Computed values

RbCuMnSe₂ [I-4m2] was studied in HSE06 hybrid DFT, where its calculated band gap equals 2.64 eV.

YNb2O5N [P1] was studied in HSE06 hybrid DFT, where its calculated band gap equals 3.75 eV.

ordered Mg₀.₂₅Cd₀.₇₅Te [P-43m] (start: r²SCAN) was studied in GW (G0W0@r2SCAN), where its calculated band gap equals 2.38 eV.

SrCaAl₂Si₂N₆ [P1] was studied in HSE06 hybrid DFT, where its calculated band gap equals 4.64 eV.

Within r2SCANh, Mg₁₅HgZn₈Se₁₆S₈ [P1] is found to have a calculated band gap of 3.33 eV.

Within HSE06 hybrid DFT, AgAlSeS [Cc] is found to have a calculated band gap of 2.68 eV.

Within HSE06 hybrid DFT, Cd₂TeO₅ [C2/c] is found to have a calculated band gap of 2.25 eV.

MgNi₂F₆ [P-31m] was studied in HSE06 hybrid DFT, where its calculated band gap equals 6.24 eV.

ordered CdTe₀.₇₅Se₀.₂₅ [P-43m] was studied in HSE06 hybrid DFT, where its calculated band gap equals 1.44 eV.

Within G0W0 with spin-orbit coupling, LiAgSiF₆ [P-31c] is found to have a calculated band gap of 7.61 eV.

Sr₇Cu₈SnO₁₆ [Cm] was studied in r2SCAN+U, where its calculated band gap equals 0.00 eV.

In experiments on Ga2AlN3 (alloy, P63mc), the band gap is 4.09 eV (film, photoluminescence peak). Within HSE06 hybrid DFT, Ga₂AlN₃ [Imm2] is found to have a calculated band gap of 3.81 eV.

Within r2SCAN meta-GGA, Zn₂₄NbV₁₅O₆₄ [Cm] is found to have a calculated band gap of 3.07 eV.

Within r2SCANh, LiAg7Ge4Se4S8 [P1] is found to have a calculated band gap of 1.72 eV.

Within HSE06 hybrid DFT, Cu₁₆Fe₈SnSi₇Se₃₂ [C2] is found to have a calculated band gap of 1.82 eV.

BaCa₂Au₄ [Immm] was studied in r2SCAN meta-GGA, where its calculated band gap equals 0.00 eV.